VMnAs (P4/nmm): calculated and measured properties

Volume. Calculations give 15.23 Å³/atom with HSE06, 13.47 Å³/atom with PBEsol, 14.92 Å³/atom with r2SCAN, 14.17 Å³/atom with PET-OMat-S (machine-learned potential), 12.47 Å³/atom with N12 and 13.53 Å³/atom with MACE-MPA-0 (machine-learned potential). Measurements give 14.97 Å³/atom (diffraction).

Lattice constant a. Calculations give 3.697 Å with r2SCAN and 3.565 Å with PBEsol. In the lab it is 3.722 Å (diffraction).

Lattice constant c. Calculations give 6.537 Å with r2SCAN and 6.357 Å with PBEsol. Experiment gives 6.483 Å (diffraction).